Computed values

Formula; Space group; Theory; Volume [Å³/atom]; experimental value
TiTa2C2; #15; PET-OMAD-S (machine-learned potential); 12.5; -
orthorhombic lanthanum indate; -; SevenNet-l3i5 (machine-learned potential); 14.5; volume 13.97 Å³/atom (295 K, diffraction)
SrAuP; P213; SevenNet-0 (machine-learned potential); 24.8; -
Y3Ga2SnGe; #8; r²SCAN+D3(BJ); 23.0; -
Y3Ga; Cmmm; r²SCAN; 28.4; -
CuTeSeCl; #14; r²SCAN+D4; 25.3; -
Ni2InBi3; P42/mcm; HSE; 22.7; -
MnRh5In4; #123; r²SCAN; 16.0; -
bismuth indate; #62; r²SCAN+rVV10; 13.6; volume 13.99 Å³/atom (diffraction)
AuAg2; #71; SevenNet-0 (machine-learned potential); 18.1; -
Ti2GaSi2; #12; PET-MAD-S 1.6 (machine-learned potential); 15.2; -
scheelite-type calcium molybdate; #88; HSE; 13.2; volume 12.99 Å³/atom (298 K, diffraction)
MgPd6Ag5; Cmmm; PET-MAD-S 1.6 (machine-learned potential); 16.0; -
cesium tetrabromogallate; #62; HSE; 41.2; -
VIr2Al8; #71; r²SCAN; 14.9; -
CaNi3CuAg; Amm2; PET-OMat-S (machine-learned potential); 15.3; -